DFT results

crystal; observed; method; result
orthorhombic Ag₃Sn; volume = 18.49 Å³/atom (diffraction); r2SCAN; cell volume per atom 18.9 Å3/atom
Si: the Si(001) surface with 2 P and 2 H added, structure fa1320; -; PBEsol; E_rel (start = 0) 0.15 eV